Computed values

Within MN12-SX, MgWN2 (P63/mmc) (+1% biaxial strain in the (0001) plane) is found to have a calculated smallest direct gap of 2.494 eV.
Within r2SCANh, Ca₃AsBrCl₂ (#123) is found to have a calculated smallest direct gap of 2.644 eV.
Within HSE06, Al₄SiC₄ (#186) (-1% (0001) biaxial strain) is found to have a calculated smallest direct gap of 2.719 eV, a mh* (harmonic average over directions) of 0.993 m_e, a strain energy per atom of 3.560 meV per atom and a ⟨σ∥⟩ (tension positive) of -5.188 GPa. Experiment gives unstrained Al4SiC4 (hexagonal wurtzite-type Al4SiC4, P63mc) a smallest direct gap of 3.2 eV (phase modulated spectroscopic ellipsometry).
Within GW (G0W0 from r2SCAN), HgI (#139) (-1% (001) biaxial strain) is found to have a calculated smallest direct gap of 3.138 eV.
Within r²SCAN, Cd₂As₃I (#15) is found to have a calculated smallest direct gap of 1.486 eV.
Within MS-B86bl, Mg₂Pb₃S₄Se (#44) is found to have a calculated smallest direct gap of 0.959 eV.
Within HSEsol, PbB₂HfO₆ (#148) is found to have a calculated smallest direct gap of 5.648 eV and a mh* (harmonic average over directions) of 1.462 m_e.
Within PBEsol, Al₂Se₃S₂ (#8) is found to have a calculated smallest direct gap of 2.132 eV.